Computed values

[r2SCAN+rVV10] Tl11Nb8Se16 (R3m): atomic volume = 24.7 Å3/atom
[r2SCAN+rVV10] InNb8Ta8Se7 (P4mm, tetragonal): atomic volume = 18.6 Å3/atom
[r2SCAN meta-GGA] AlReSi (P4/nmm, tetragonal): atomic volume = 13.5 Å3/atom
[r2SCAN meta-GGA] NbInN2 (P6_3/mmc, hexagonal): atomic volume = 11.5 Å3/atom
[r2SCAN+rVV10] Nd5B4C4Se2S3 (Cmce, orthorhombic): atomic volume = 16.7 Å3/atom
[r2SCAN meta-GGA] MgTi4C3N2 (R-3m): atomic volume = 10.0 Å3/atom
[r2SCAN meta-GGA] Zr6Ra2N9 (P-31m, trigonal): atomic volume = 15.5 Å3/atom
[r2SCAN meta-GGA] SnMgI4 (Imma, orthorhombic): atomic volume = 40.6 Å3/atom
[r2SCAN+rVV10] Si2BC2P (Cmc2_1, orthorhombic): atomic volume = 10.8 Å3/atom
[r2SCAN meta-GGA] NiFe2Si3 (P2_12_12_1, orthorhombic): atomic volume = 10.9 Å3/atom
[r2SCAN+rVV10] InZnSbTe (Pmn2_1, orthorhombic): atomic volume = 31.4 Å3/atom
[r2SCAN+rVV10] SnIn2HgP4 (I-42m, tetragonal): atomic volume = 25.3 Å3/atom
[r2SCAN meta-GGA] Hf5BN3 (R-3m, rhombohedral): atomic volume = 13.4 Å3/atom
[r2SCAN+U] W7Sc16O46 (C2/m, monoclinic): atomic volume = 11.7 Å3/atom
[r2SCAN+rVV10] GeSeS (I4_1/acd, tetragonal): atomic volume = 25.8 Å3/atom
[DFT (PBEsol)] Hf5N4Te4 (P2/m, monoclinic): atomic volume = 19.0 Å3/atom
[r2SCAN meta-GGA] TaSiAs (P4/nmm, tetragonal): atomic volume = 16.1 Å3/atom; vs experiment: volume = 16.03 Å³/atom (diffraction)
[r2SCAN meta-GGA] HfGa5ZnN7 (C222, orthorhombic): atomic volume = 11.9 Å3/atom
[HSE06 hybrid DFT] RhCu2GeSe4 (I-42m, tetragonal): atomic volume = 22.1 Å3/atom
[r2SCAN meta-GGA] Pb5O8 (C2/m, monoclinic): atomic volume = 16.9 Å3/atom
[DFT (PBEsol)] NiLaC2 (Amm2, orthorhombic): atomic volume = 13.5 Å3/atom
[HSE06 hybrid DFT] Al3MgAs3Te (Pca2_1, orthorhombic): atomic volume = 25.1 Å3/atom
[r2SCAN meta-GGA] ZrBe4N4 (C2/c, monoclinic): atomic volume = 8.6 Å3/atom
[r2SCAN meta-GGA] Hg4B6O13 (I-43m, cubic): atomic volume = 10.7 Å3/atom
[DFT (PBEsol)] La9C56 (C2/m): atomic volume = 12.1 Å3/atom
[r2SCAN+rVV10] AlPoI (P21/c): atomic volume = 37.3 Å3/atom
[r2SCAN meta-GGA] Al3Mo2Si (C2, monoclinic): atomic volume = 14.6 Å3/atom
[r2SCAN+rVV10] AsTe3 (P-3, trigonal): atomic volume = 33.4 Å3/atom
[r2SCAN+U] Co5CuLi8KSi5O20 (Pc, monoclinic): atomic volume = 11.0 Å3/atom
[r2SCAN meta-GGA] Re4W2NbTa3 (I4/mmm, tetragonal): atomic volume = 16.1 Å3/atom
[r2SCAN+rVV10] ZnIn2Se4 (I-4): atomic volume = 26.8 Å3/atom; vs experiment: volume = 26.60 Å³/atom (diffraction)
[r2SCAN+rVV10] MgIn4ON4 (Pmn21): atomic volume = 14.8 Å3/atom